Relaxed structures from a DFT study of P on Mg's site in MgF2 (P42/mnm)

They can include metastable forms and reference structures, such as a clean host or a free molecule. Learned potentials proposed many of the starting structures, and made any amorphous part.

A periodic cell (F128Mg63P, charge -4, atomic moments summing to 0.5 μB), relaxed in r2SCAN:
192
Lattice="-9.2388 -9.2388 0 9.2388 -9.2388 0 0 -9.2388 12.1788" pbc="T T T"
P 0.312 -16.893 0.048
Mg -4.59 -13.851 0.014
Mg 4.583 -13.892 0.003
F 5.952 -12.489 0.018
F -3.22 -12.419 0.011
F 1.365 -12.36 0.009
F 7.751 -10.73 0.017
F -1.401 -10.597 0.002
F 3.215 -10.622 0.008
Mg -0.002 -9.215 0.006
Mg 4.668 -9.236 0.006
F 1.391 -7.823 0.012
F -5.996 -6.087 0.045
F 3.225 -6.022 0.007
F 1.454 -3.263 0.039
F -3.185 -7.882 0.061
F -5.678 -10.988 0.266
Mg -2.084 -16.199 1.398
Mg 2.162 -16.181 1.547
F -3.667 -14.785 1.536
F 3.673 -12.951 1.537
F -0.892 -12.86 1.549
Mg -2.326 -11.515 1.521
Mg 2.307 -11.528 1.538
Mg 6.959 -11.511 1.52
F 0.912 -10.113 1.537
F 3.663 -8.352 1.509
Mg -2.317 -6.931 1.527
Mg 2.324 -6.916 1.53
F 0.9 -5.553 1.537
F -3.711 -5.533 1.543
F -0.945 -3.786 1.544
F 1.081 -14.462 1.626
F -5.545 -13.121 1.619
Mg -6.886 -11.663 1.6
F 5.464 -10.178 1.562
F -3.64 -10.066 1.557
F -5.571 -8.331 1.567
F -0.899 -8.317 1.552
F -8.154 -10.297 1.765
F -1.58 -17.853 2.14
Mg 0.002 -18.512 2.909
F -1.358 -15.218 3.035
Mg 4.598 -13.859 3.035
Mg -4.636 -9.24 3.033
Mg 4.628 -9.187 3.046
F 3.231 -15.27 3.079
Mg -4.554 -13.955 3.073
Mg 0 -13.78 3.063
F -7.798 -12.585 3.131
F -3.221 -12.452 3.053
F 5.987 -12.461 3.058
F 1.37 -12.339 3.11
F 7.956 -10.857 3.119
F -5.899 -10.745 3.13
F -1.395 -10.627 3.068
F 3.223 -10.612 3.067
Mg -0.005 -9.232 3.066
F -3.234 -7.821 3.075
F 1.384 -7.835 3.052
F 3.224 -6.07 3.095
F -1.405 -6.043 3.068
Mg -0.019 -4.637 3.057
F 1.376 -17.069 3.191
F -3.518 -16.855 3.183
Mg -2.279 -16.201 4.503
F 0.946 -19.418 4.596
F -0.902 -17.59 4.63
F 3.715 -17.567 4.584
Mg 2.315 -16.151 4.588
F -3.634 -14.718 4.642
F 0.942 -14.706 4.583
F 5.524 -14.749 4.571
F -5.52 -13.005 4.593
F 8.298 -13.018 4.608
F -0.921 -12.92 4.592
F 3.697 -12.934 4.567
Mg -6.919 -11.58 4.575
Mg 6.938 -11.564 4.57
Mg -2.331 -11.54 4.567
Mg 2.322 -11.5 4.603
F -3.688 -10.116 4.585
F 0.91 -10.111 4.595
F 5.555 -10.128 4.561
F 3.632 -8.39 4.612
F -0.929 -8.329 4.581
Mg 2.294 -6.952 4.587
Mg -2.329 -6.927 4.591
F 0.884 -5.57 4.59
F -1.37 -15.253 6.042
F -1.379 -19.898 6.104
Mg -4.599 -18.467 6.089
Mg 0.035 -18.493 6.054
Mg 4.61 -18.471 6.095
F -3.202 -17.063 6.077
F 1.42 -17.07 6.098
F 5.977 -17.047 6.099
F -6.025 -15.269 6.09
F 7.813 -15.255 6.103
F 3.23 -15.248 6.109
Mg -4.62 -13.88 6.114
Mg 9.229 -13.874 6.106
Mg 0.012 -13.845 6.093
Mg 4.617 -13.832 6.085
F -7.834 -12.477 6.107
F -3.257 -12.446 6.082
F 1.402 -12.441 6.093
F 6.012 -12.433 6.083
F -5.996 -10.665 6.088
F -1.425 -10.652 6.08
F 3.239 -10.635 6.113
Mg -0.023 -9.241 6.131
F 1.379 -7.832 6.094
F -0.944 -8.306 7.549
F -0.909 -22.163 7.606
Mg -2.311 -20.777 7.617
Mg 2.327 -20.77 7.61
F -3.687 -19.377 7.584
F 0.928 -19.375 7.61
F 3.629 -17.615 7.587
F -5.492 -17.534 7.585
F -0.829 -17.542 7.567
Mg -6.947 -16.17 7.627
Mg 2.299 -16.168 7.62
Mg -2.239 -16.145 7.564
F -8.352 -14.763 7.602
F -3.697 -14.78 7.625
F 0.88 -14.809 7.59
F 5.548 -14.68 7.583
F -0.947 -12.999 7.584
F -5.528 -12.944 7.608
F 3.722 -12.923 7.574
Mg -2.358 -11.588 7.605
F 0.887 -10.163 7.581
F -3.728 -10.132 7.608
Mg 6.906 -16.16 7.66
Mg 2.289 -11.533 7.666
F -7.819 -17.161 9.037
F -3.002 -17.186 9.003
F 5.707 -16.848 9.02
F 1.498 -12.618 9.046
F -1.434 -10.77 9.025
Mg 0.014 -23.059 9.146
F -3.223 -21.664 9.134
F 1.39 -21.624 9.094
F 3.22 -19.862 9.133
F -1.412 -19.834 9.125
Mg -0.007 -18.451 9.126
Mg -4.58 -18.411 9.125
Mg 4.62 -18.439 9.144
F -1.384 -15.262 9.131
F -6.084 -15.206 9.073
F 3.195 -15.244 9.117
F 7.817 -15.181 9.124
Mg 0.013 -13.839 9.145
Mg 4.582 -13.817 9.138
F -3.28 -12.474 9.131
F 3.318 -10.644 9.069
F 1.4 -17.07 9.151
Mg -4.659 -13.884 9.159
Mg -0.065 -9.273 9.264
F 7.672 -17.76 10.08
F -4.953 -17.024 10.441
F 0.728 -10.561 10.354
F 1.024 -23.788 10.6
F -0.874 -22.063 10.621
F 5.468 -19.41 10.634
Mg -2.385 -16.208 10.643
F 5.469 -14.748 10.619
F -0.951 -13.007 10.645
F 3.67 -22.193 10.669
Mg -2.329 -20.754 10.667
Mg 2.302 -20.776 10.66
F -3.729 -19.354 10.656
F 0.912 -19.352 10.65
F -0.904 -17.554 10.666
F 3.666 -17.582 10.68
Mg -6.933 -16.48 10.722
Mg 2.319 -16.147 10.668
Mg 6.975 -16.136 10.684
F 0.897 -14.793 10.673
F -3.677 -14.726 10.655
F 3.715 -12.906 10.662
Mg -2.266 -11.501 10.665
Mg 2.395 -11.273 10.806
F -6.51 -18.485 11.158
F -1.686 -24.071 12.109
Mg -4.772 -18.438 12.134
Mg 0.04 -23.112 12.171
F 5.966 -17.006 12.17
F -1.402 -15.282 12.175
Mg -0.004 -13.82 12.172

A periodic cell (F52Mg25P, charge -4, atomic moments summing to 0.4 μB), relaxed in r2SCAN with forces of up to 0.19 eV/Å left:
78
Lattice="9.2388 0 -3.0447 0 4.6194 -9.1341 4.6194 9.2388 0" pbc="T T T"
Mg 6.831 7.025 -10.612
F 10.103 8.38 -10.626
F 8.258 10.134 -10.612
Mg 11.546 11.599 -10.602
F 10.086 12.979 -10.53
F 8.307 5.977 -10.322
Mg 9.175 4.622 -9.377
Mg 4.504 9.449 -9.158
Mg 4.499 4.651 -9.097
F 5.905 6.071 -9.088
F 10.603 6.105 -9.077
F 1.492 6.154 -9.143
Mg 9.195 9.279 -9.118
F 10.6 10.664 -9.076
F 7.868 12.386 -9.107
F 7.813 3.228 -8.959
F 3.298 7.829 -9.014
F 7.688 8.035 -9.036
F 6.201 10.466 -8.81
F 5.469 3.725 -7.598
F 8.295 5.591 -7.639
Mg 2.242 6.917 -7.603
Mg 6.877 6.956 -7.62
Mg 11.511 6.957 -7.619
F 10.135 8.384 -7.612
F 12.91 10.137 -7.576
F 3.688 5.521 -7.512
F 5.466 8.31 -7.522
F 3.631 10.081 -7.479
F 8.422 10.197 -7.538
Mg 11.529 11.545 -7.539
Mg 7.028 11.567 -7.51
F 1.383 3.82 -7.189
Mg 9.211 4.645 -6.164
F 10.543 6.102 -6.159
F 7.648 3.444 -6.117
F 6.023 6.031 -6.088
F 3.194 7.834 -6.067
F 7.83 7.886 -6.135
Mg 9.239 9.26 -6.056
F 3.413 3.096 -5.953
Mg 4.634 4.628 -6.027
Mg 4.611 9.225 -6.003
F 6.057 10.597 -6.017
F 10.559 10.709 -6.041
F 8.315 1.358 -4.896
F 8.403 5.59 -4.667
F 0.913 3.74 -4.551
F 10.028 3.707 -4.589
Mg 7.005 6.993 -4.585
F 5.543 8.306 -4.551
F 10.11 8.328 -4.625
Mg 2.298 2.318 -4.532
Mg 6.873 2.42 -4.524
F 5.462 3.738 -4.498
F 3.68 5.549 -4.537
Mg 11.539 6.893 -4.54
F 8.3 10.085 -4.515
F 6.284 5.812 -3.313
F 1.382 1.5 -3.065
F 3.284 3.166 -3.084
Mg 9.165 4.653 -3.061
F 8.06 7.694 -3.11
F 3.207 7.821 -3.142
F 5.966 1.456 -3.021
F 7.712 3.355 -3.001
P 12.921 8.266 -3.025
Mg 9.278 9.193 -3.005
Mg 4.564 4.762 -2.926
F 10.472 6.051 -2.932
Mg 4.595 9.218 -2.719
F 6.09 8.488 -1.894
F 4.909 6.181 -1.563
F 3.729 0.953 -1.533
Mg 2.293 2.376 -1.501
F 5.423 3.728 -1.463
F 3.01 5.038 -1.525
Mg 6.764 6.813 -1.477

A periodic cell (F128Mg63P, charge -4, atomic moments summing to 0.4 μB), relaxed in r2SCAN with forces of up to 0.19 eV/Å left:
192
Lattice="-9.2388 -9.2388 0 9.2388 -9.2388 0 0 -9.2388 12.1788" pbc="T T T"
F 1.445 -16.994 -0.001
F 3.196 -15.232 0.009
F -1.396 -10.63 -0.001
F 3.206 -6.02 0.001
Mg 4.582 -4.591 0
F 5.838 -12.446 0.061
F -1.327 -6.104 0.068
F 1.646 -3.443 0.283
Mg 2.234 -16.231 1.512
Mg -2.345 -16.092 1.506
F -3.761 -14.76 1.519
F 3.652 -12.961 1.542
F -0.886 -12.889 1.515
Mg -2.316 -11.544 1.518
Mg 2.302 -11.538 1.518
Mg 6.946 -11.508 1.498
F -3.667 -10.122 1.518
F 0.896 -10.146 1.527
F -5.483 -8.316 1.543
F 3.68 -8.319 1.509
Mg -2.3 -6.933 1.523
Mg 2.286 -6.917 1.515
F 0.873 -5.597 1.543
F -3.717 -5.548 1.521
F 0.901 -14.712 1.551
F -5.4 -12.943 1.596
Mg -6.775 -11.556 1.583
F 5.424 -10.161 1.58
F -0.916 -8.361 1.556
F -0.981 -3.812 1.566
F -0.865 -17.097 1.877
F -7.815 -10.08 1.907
Mg -0.025 -18.513 2.741
F -3.304 -17.01 3.048
F 3.221 -15.253 3.039
Mg 4.616 -13.862 3.013
F 1.381 -12.431 3.047
F -1.396 -10.637 3.046
Mg -4.601 -9.236 3.044
Mg 4.596 -9.211 3.048
Mg 0.021 -4.637 3.015
F 1.413 -17.038 3.106
F -1.57 -15.016 3.106
Mg -4.593 -13.877 3.092
Mg -0.023 -13.836 3.055
F -7.767 -12.538 3.091
F -3.188 -12.463 3.072
F 5.996 -12.459 3.054
F 3.179 -10.61 3.053
F 7.828 -10.643 3.147
Mg 0.002 -9.244 3.078
F 1.407 -7.861 3.056
F -3.199 -7.847 3.058
F -1.387 -6.057 3.076
F 3.215 -6.026 3.055
F -5.763 -10.785 3.17
Mg -2.282 -16.169 4.528
F 5.536 -14.787 4.529
F 3.717 -12.949 4.536
F 0.931 -19.408 4.581
F -0.925 -17.556 4.568
F 3.721 -17.561 4.563
Mg 2.292 -16.163 4.553
F -3.741 -14.793 4.616
F 0.895 -14.745 4.571
F -5.539 -12.992 4.613
F 8.33 -12.971 4.551
F -0.877 -12.889 4.601
Mg 6.927 -11.555 4.559
Mg -6.93 -11.54 4.555
Mg -2.301 -11.535 4.575
Mg 2.307 -11.547 4.565
F 0.9 -10.151 4.592
F -3.646 -10.097 4.594
F 5.514 -10.139 4.564
F -0.905 -8.345 4.601
F 3.697 -8.314 4.574
Mg -2.294 -6.945 4.583
Mg 2.3 -6.929 4.572
F 0.899 -5.554 4.577
Mg -0.001 -18.483 6.003
Mg 4.648 -13.888 6.037
F 3.253 -10.614 6.029
F -1.395 -19.892 6.077
Mg -4.603 -18.456 6.082
Mg 4.609 -18.459 6.081
F -3.226 -17.052 6.063
F 1.407 -17.082 6.083
F 5.993 -17.048 6.089
F -6.036 -15.27 6.103
F 3.211 -15.258 6.065
F -1.418 -15.23 6.063
F 7.819 -15.235 6.089
Mg -4.633 -13.874 6.116
Mg 9.228 -13.85 6.073
Mg 0.009 -13.843 6.117
F -7.836 -12.467 6.08
F -3.245 -12.46 6.07
F 1.434 -12.468 6.054
F 6.054 -12.484 6.064
F -6.007 -10.644 6.092
F -1.414 -10.645 6.082
F 1.399 -7.843 6.074
Mg 0 -9.255 6.192
F 3.824 -12.92 7.47
F -0.876 -22.124 7.577
Mg -2.308 -20.777 7.593
Mg 2.288 -20.783 7.592
F 0.897 -19.384 7.584
F -3.623 -19.325 7.559
F -5.512 -17.562 7.594
F -0.916 -17.601 7.554
F 3.67 -17.558 7.588
Mg -6.96 -16.186 7.62
Mg -2.294 -16.178 7.583
Mg 6.939 -16.172 7.644
Mg 2.278 -16.149 7.6
F -3.716 -14.775 7.621
F 0.854 -14.827 7.58
F 5.489 -14.793 7.574
F -8.348 -14.746 7.589
F -5.576 -12.965 7.603
F -0.933 -12.95 7.613
Mg -2.346 -11.545 7.592
Mg 2.39 -11.503 7.583
F 0.941 -10.194 7.592
F -3.745 -10.122 7.583
F -0.953 -8.317 7.583
F 1.725 -12.75 8.832
F -1.313 -15.357 9.036
F -3.357 -12.413 9.048
F 3.523 -10.802 8.99
F -1.437 -10.674 9.015
Mg -0.021 -23.084 9.12
F -3.209 -21.686 9.115
F 1.377 -21.672 9.118
F -1.393 -19.873 9.123
F 3.163 -19.849 9.102
Mg -4.602 -18.482 9.132
Mg -0.019 -18.458 9.103
Mg 4.587 -18.456 9.119
F -3.195 -17.067 9.12
F 1.402 -17.096 9.124
F -7.86 -17.029 9.065
F 5.913 -17.009 9.122
F 3.202 -15.26 9.114
F -6.051 -15.248 9.118
F 7.662 -15.005 9.051
Mg -4.657 -13.872 9.142
Mg 4.565 -13.805 9.079
Mg -0.005 -13.746 9.202
Mg -0.048 -9.336 9.577
F 8.351 -17.066 10.282
F 1.554 -10.011 10.254
F 0.907 -23.948 10.627
F 3.656 -22.185 10.639
Mg -2.314 -20.777 10.648
Mg 2.298 -20.77 10.647
F 0.887 -19.38 10.644
F 5.392 -19.436 10.589
F -0.915 -17.564 10.643
F -5.471 -17.528 10.624
Mg -2.261 -16.059 10.646
Mg 6.868 -16.06 10.64
F -3.813 -14.832 10.647
F 5.456 -14.716 10.633
F -1.591 -13.493 10.616
F 0.326 -12.331 10.578
F -0.885 -22.127 10.656
F -3.647 -19.349 10.66
F 3.671 -17.558 10.66
Mg -7.011 -16.245 10.651
Mg 2.282 -16.15 10.655
F 0.853 -14.823 10.667
F 3.69 -12.975 10.654
Mg 2.179 -11.696 10.692
Mg -2.328 -11.608 10.654
Mg -0.079 -13.659 12.075
P -0.941 -10.181 12.14
F -1.517 -24.333 12.17
Mg 0.008 -23.111 12.174
Mg 4.568 -23.119 12.175
F -3.212 -21.692 12.171
F 1.384 -21.67 12.174
F -5.883 -19.988 12.177
F 3.183 -19.853 12.177
Mg -4.653 -18.465 12.157
Mg -0.021 -18.459 12.177
Mg 4.665 -18.499 12.167
F -3.202 -17.072 12.169
F 1.399 -17.104 12.177
F 5.952 -16.997 12.163

A periodic cell (F52Mg25P, charge -2, net moment 1 μB), relaxed in HSE06 with forces of up to 0.15 eV/Å left:
78
Lattice="9.2388 0 -3.0447 0 4.6194 -9.1341 4.6194 9.2388 0" pbc="T T T"
F 8.326 10.145 -10.668
Mg 6.849 6.936 -10.644
F 10.178 8.445 -10.569
Mg 11.561 11.569 -10.647
F 10.111 12.935 -10.624
F 8.152 5.632 -10.323
Mg 9.226 4.594 -9.151
Mg 4.536 4.668 -9.163
F 5.923 6.084 -9.063
F 3.173 7.791 -9.122
F 7.76 7.926 -9.109
Mg 4.579 9.226 -9.117
Mg 9.206 9.278 -9.116
F 6.033 10.558 -9.134
F 10.605 10.667 -9.116
F 7.886 12.365 -9.125
F 12.421 12.448 -9.085
F 10.626 6.001 -8.957
P 0.587 5.649 -8.923
F 5.515 3.765 -7.654
F 12.946 10.145 -7.678
F 3.673 5.532 -7.574
F 8.336 5.55 -7.565
Mg 6.93 6.923 -7.609
Mg 11.536 6.925 -7.564
F 5.491 8.3 -7.6
F 10.132 8.35 -7.6
F 3.684 10.102 -7.589
F 8.287 10.117 -7.606
Mg 6.91 11.508 -7.614
Mg 11.538 11.552 -7.596
Mg 2.205 6.91 -7.523
F 5.556 12.737 -7.309
F 10.446 10.781 -6.163
F 3.273 3.167 -6.082
F 7.77 3.326 -6.111
Mg 4.624 4.606 -6.107
Mg 9.252 4.623 -6.086
F 6.03 6.013 -6.076
F 3.199 7.816 -6.063
F 7.833 7.841 -6.084
Mg 4.609 9.208 -6.075
Mg 9.224 9.261 -6.092
F 6.092 10.505 -6.066
F 10.655 6.004 -6.042
F 12.626 10.168 -5.074
Mg 2.3 2.293 -4.609
Mg 6.921 2.336 -4.596
F 5.514 3.713 -4.57
F 10.177 3.683 -4.59
F 3.733 5.535 -4.579
F 8.365 5.528 -4.564
F 5.524 8.285 -4.589
F 10.149 8.318 -4.629
F 0.888 3.676 -4.527
Mg 6.95 6.927 -4.55
Mg 11.617 6.973 -4.531
F 8.346 10.133 -4.548
F 1.437 1.391 -3.099
F 6.097 1.391 -3.102
F 3.213 3.269 -3.123
Mg 4.628 4.641 -3.063
F 6.126 5.886 -3.098
F 3.205 7.783 -3.088
Mg 9.349 9.211 -3.08
F 7.794 3.269 -3.026
Mg 9.264 4.583 -3.036
F 10.615 5.983 -3.049
F 7.9 7.832 -3.049
F 12.353 7.772 -3.004
Mg 4.627 9.2 -3
F 5.469 8.015 -1.819
F 4.041 1.123 -1.684
Mg 2.417 2.314 -1.614
F 5.463 3.694 -1.526
F 3.701 5.487 -1.53
Mg 6.921 6.901 -1.527
F 2.069 0.631 -0.658

A periodic cell (F52Mg25P, charge -4, net moment 1 μB), relaxed in HSE06 with forces of up to 0.19 eV/Å left:
78
Lattice="9.2388 0 -3.0447 0 4.6194 -9.1341 4.6194 9.2388 0" pbc="T T T"
Mg 7.072 6.878 -10.743
Mg 11.561 11.623 -10.653
F 8.371 10.171 -10.638
F 10.073 12.953 -10.614
F 10.333 8.551 -10.533
F 7.656 5.215 -10.063
Mg 9.195 4.578 -9.236
F 6.007 10.579 -9.152
Mg 4.378 4.781 -9.141
F 2.514 5.385 -9.136
F 10.581 6.013 -9.069
F 3.175 7.831 -9.118
F 7.859 7.829 -9.124
Mg 4.583 9.178 -9.123
Mg 9.252 9.268 -9.128
F 10.598 10.713 -9.105
F 7.946 12.277 -9.103
F 5.699 6.224 -9.03
F 12.575 12.241 -9.047
F 5.576 3.81 -7.692
Mg 2.161 6.753 -7.705
Mg 6.889 6.873 -7.653
F 8.324 5.516 -7.57
F 5.557 8.366 -7.565
F 10.202 8.362 -7.608
F 8.239 10.05 -7.629
F 3.695 10.118 -7.613
F 12.916 10.075 -7.639
Mg 6.895 11.522 -7.623
Mg 11.533 11.537 -7.58
F 0.989 3.617 -7.428
F 3.811 5.622 -7.253
F 10.366 10.825 -6.228
F 3.291 3.117 -6.094
F 7.874 3.227 -6.099
Mg 4.714 4.513 -6.054
Mg 9.289 4.651 -6.123
F 10.639 6.093 -6.143
F 3.217 7.819 -6.087
F 7.847 7.818 -6.132
Mg 4.586 9.221 -6.079
Mg 9.246 9.248 -6.12
F 6.034 10.582 -6.063
F 6.102 5.971 -6.038
F 12.299 9.801 -5.161
F 10.36 3.945 -4.701
Mg 2.326 2.298 -4.567
F 5.553 3.617 -4.581
F 0.941 3.728 -4.583
F 8.403 5.572 -4.614
Mg 2.367 6.875 -4.617
Mg 6.97 6.922 -4.561
Mg 11.629 6.943 -4.573
F 5.563 8.309 -4.604
F 10.135 8.277 -4.65
F 8.306 10.071 -4.602
Mg 7.168 2.256 -4.483
F 3.734 5.409 -4.548
F 1.35 1.392 -3.134
F 6.035 1.424 -3.109
F 3.223 3.192 -3.08
Mg 9.306 4.549 -3.054
F 6.034 5.989 -3.077
F 3.376 7.594 -3.14
F 7.931 7.78 -3.078
Mg 9.353 9.196 -3.105
P 9.287 1.77 -3.049
F 7.473 3.741 -3.027
Mg 4.686 4.517 -3.031
F 10.596 6.045 -3.048
F 12.392 7.756 -3.047
Mg 4.6 9.181 -2.97
F 3.84 1.026 -1.85
F 5.654 8.251 -1.723
F 5.508 3.655 -1.467
F 3.725 5.464 -1.537
Mg 6.947 6.913 -1.522
Mg 2.175 2.144 -1.448

A periodic cell (F52Mg25P, charge -5), relaxed in HSE06 with forces of up to 0.21 eV/Å left:
78
Lattice="9.2388 0 -3.0447 0 4.6194 -9.1341 4.6194 9.2388 0" pbc="T T T"
Mg 7.09 6.891 -10.753
Mg 11.56 11.585 -10.661
F 8.398 10.126 -10.646
F 10.105 12.95 -10.632
F 10.339 8.46 -10.461
F 7.746 5.257 -10.117
Mg 9.219 4.563 -9.234
Mg 4.413 4.766 -9.156
F 6 10.571 -9.168
F 2.572 5.367 -9.125
F 10.605 6.014 -9.071
F 3.162 7.833 -9.086
F 7.873 7.798 -9.137
Mg 4.568 9.178 -9.073
Mg 9.254 9.261 -9.121
F 10.604 10.698 -9.14
F 7.969 12.243 -9.112
F 12.54 12.273 -9.064
F 5.743 6.192 -9.033
Mg 2.086 6.704 -7.755
F 5.56 3.866 -7.737
F 8.138 9.958 -7.666
F 8.342 5.51 -7.597
Mg 6.9 6.874 -7.644
F 10.217 8.375 -7.611
F 3.725 10.132 -7.571
F 12.958 10.145 -7.587
Mg 6.896 11.503 -7.637
Mg 11.526 11.515 -7.58
F 5.563 8.356 -7.546
F 5.599 12.835 -7.448
F 3.802 5.692 -7.227
F 10.107 10.912 -6.477
F 10.626 6.125 -6.201
F 3.25 3.161 -6.11
F 7.813 3.29 -6.136
Mg 4.697 4.534 -6.077
Mg 9.3 4.639 -6.143
F 7.91 7.763 -6.141
Mg 9.263 9.239 -6.134
F 6.056 10.59 -6.067
F 6.148 5.923 -6.048
F 3.241 7.873 -6.036
Mg 4.628 9.219 -5.973
F 11.916 9.989 -5.291
F 10.541 4.027 -4.835
F 5.653 8.249 -4.678
Mg 2.341 2.277 -4.575
F 5.527 3.604 -4.633
F 0.942 3.702 -4.599
F 8.417 5.491 -4.593
Mg 11.571 6.837 -4.579
Mg 2.437 6.941 -4.588
Mg 6.999 6.903 -4.562
F 10.108 8.22 -4.636
F 8.336 10.059 -4.615
F 3.772 5.448 -4.51
Mg 7.169 2.43 -4.41
P 9.287 1.794 -3.266
F 1.404 1.368 -3.138
F 6.029 1.445 -3.083
F 3.304 3.164 -3.136
Mg 9.33 4.336 -3.078
F 6.041 5.996 -3.082
F 12.345 7.723 -3.088
F 7.972 7.751 -3.071
Mg 9.373 9.196 -3.116
Mg 4.751 4.496 -3.012
F 10.607 5.943 -3.023
F 3.345 7.706 -3.011
F 7.256 3.799 -2.918
Mg 4.487 9.466 -2.366
F 3.854 1.012 -1.849
F 5.688 8.196 -1.699
Mg 2.216 2.18 -1.473
F 3.742 5.45 -1.534
Mg 6.984 6.869 -1.54
F 5.428 3.607 -1.387

A periodic cell (F52Mg25P, charge -2, net moment 1 μB), relaxed in DD-RSH-CAM with forces of up to 0.13 eV/Å left:
78
Lattice="9.2388 0 -3.0447 0 4.6194 -9.1341 4.6194 9.2388 0" pbc="T T T"
F 8.318 10.136 -10.653
Mg 6.853 6.935 -10.633
F 10.16 8.445 -10.554
Mg 11.541 11.543 -10.634
F 10.109 12.93 -10.625
F 8.142 5.655 -10.234
Mg 4.555 4.663 -9.161
Mg 9.22 4.595 -9.117
F 5.914 6.095 -9.06
F 3.173 7.793 -9.143
F 7.747 7.934 -9.092
Mg 4.588 9.231 -9.124
Mg 9.2 9.272 -9.107
F 6.033 10.583 -9.139
F 10.603 10.66 -9.109
F 7.851 12.401 -9.133
F 12.404 12.432 -9.084
P 0.595 5.647 -8.898
F 10.637 6.019 -8.941
F 5.499 3.761 -7.652
F 12.952 10.135 -7.697
F 3.686 5.526 -7.578
Mg 6.925 6.921 -7.61
Mg 11.54 6.926 -7.553
F 5.488 8.313 -7.606
F 10.121 8.353 -7.592
F 3.689 10.085 -7.593
F 8.3 10.129 -7.609
Mg 6.915 11.515 -7.613
Mg 11.536 11.546 -7.599
F 8.332 5.543 -7.541
Mg 2.227 6.932 -7.496
F 0.961 3.486 -7.21
F 10.472 10.758 -6.167
F 3.287 3.159 -6.077
F 7.753 3.32 -6.122
Mg 4.625 4.608 -6.106
Mg 9.238 4.613 -6.077
F 6.03 6.021 -6.08
F 7.825 7.836 -6.088
Mg 4.622 9.213 -6.085
Mg 9.22 9.261 -6.093
F 6.113 10.501 -6.068
F 10.647 6.004 -6.045
F 3.2 7.819 -6.05
F 12.674 10.219 -5.114
Mg 2.306 2.299 -4.622
Mg 6.918 2.328 -4.602
F 5.52 3.721 -4.579
F 10.174 3.686 -4.593
F 3.744 5.529 -4.574
F 8.357 5.505 -4.564
Mg 6.948 6.924 -4.556
F 5.519 8.287 -4.61
F 10.142 8.324 -4.628
F 8.362 10.129 -4.556
F 0.89 3.69 -4.504
Mg 11.579 6.935 -4.542
F 1.456 1.419 -3.125
F 6.096 1.4 -3.097
F 3.239 3.262 -3.136
Mg 4.646 4.639 -3.07
F 6.125 5.896 -3.102
F 3.193 7.774 -3.071
F 7.923 7.8 -3.076
Mg 9.346 9.21 -3.081
F 7.778 3.266 -3.022
Mg 9.247 4.572 -3.029
F 10.594 5.957 -3.044
F 12.302 7.694 -3.011
Mg 4.627 9.204 -3.03
F 5.539 8.056 -1.894
F 4.023 1.078 -1.679
Mg 2.443 2.335 -1.649
F 5.47 3.702 -1.527
F 3.705 5.47 -1.54
Mg 6.933 6.905 -1.541
F 1.999 0.72 -0.695

A periodic cell (F52Mg25P, charge -4, net moment 1 μB), relaxed in DD-RSH-CAM:
78
Lattice="9.2388 0 -3.0447 0 4.6194 -9.1341 4.6194 9.2388 0" pbc="T T T"
Mg 7.077 6.889 -10.739
F 8.356 10.177 -10.627
Mg 11.535 11.587 -10.644
F 10.081 12.949 -10.628
F 10.278 8.559 -10.539
F 7.703 5.299 -9.99
Mg 9.199 4.572 -9.196
Mg 4.414 4.759 -9.135
F 2.642 5.463 -9.142
F 10.612 6 -9.053
F 7.822 7.845 -9.119
F 3.176 7.873 -9.116
Mg 4.587 9.198 -9.129
Mg 9.237 9.267 -9.128
F 6.012 10.593 -9.149
F 10.595 10.695 -9.105
F 7.899 12.3 -9.11
F 12.51 12.273 -9.056
F 5.703 6.194 -8.995
F 5.538 3.781 -7.662
Mg 2.205 6.755 -7.689
F 12.945 10.089 -7.685
Mg 6.887 6.874 -7.646
F 10.157 8.346 -7.62
F 5.537 8.361 -7.578
F 3.706 10.116 -7.609
F 8.248 10.061 -7.639
Mg 6.903 11.516 -7.612
Mg 11.528 11.526 -7.583
F 8.332 5.526 -7.539
F 0.999 3.584 -7.344
F 3.808 5.598 -7.217
F 10.375 10.775 -6.27
F 3.284 3.108 -6.071
F 7.839 3.237 -6.098
Mg 9.275 4.648 -6.117
F 10.643 6.074 -6.145
F 3.202 7.824 -6.074
F 7.827 7.823 -6.128
Mg 4.593 9.211 -6.096
Mg 9.231 9.242 -6.132
F 6.06 10.56 -6.061
Mg 4.709 4.511 -6.035
F 6.104 5.973 -6.041
F 12.374 9.902 -5.233
F 10.313 3.953 -4.695
F 10.145 8.294 -4.665
Mg 2.328 2.285 -4.565
F 5.542 3.627 -4.571
F 0.913 3.707 -4.562
F 8.386 5.564 -4.617
Mg 2.359 6.875 -4.61
Mg 6.964 6.915 -4.568
Mg 11.598 6.911 -4.587
F 5.542 8.29 -4.621
F 8.333 10.07 -4.611
Mg 7.193 2.271 -4.466
F 3.754 5.426 -4.529
F 1.386 1.381 -3.137
F 6.075 1.418 -3.107
F 3.215 3.199 -3.091
Mg 9.282 4.572 -3.051
F 6.054 5.977 -3.084
F 10.576 6.031 -3.051
F 3.311 7.633 -3.134
F 12.32 7.697 -3.05
F 7.935 7.768 -3.103
Mg 9.368 9.197 -3.12
P 9.33 1.758 -3.035
F 7.48 3.724 -3.015
Mg 4.681 4.521 -3.03
Mg 4.61 9.177 -3.021
F 3.864 1.008 -1.881
F 5.667 8.227 -1.81
Mg 2.222 2.15 -1.456
F 5.49 3.669 -1.471
F 3.731 5.471 -1.545
Mg 6.948 6.911 -1.535
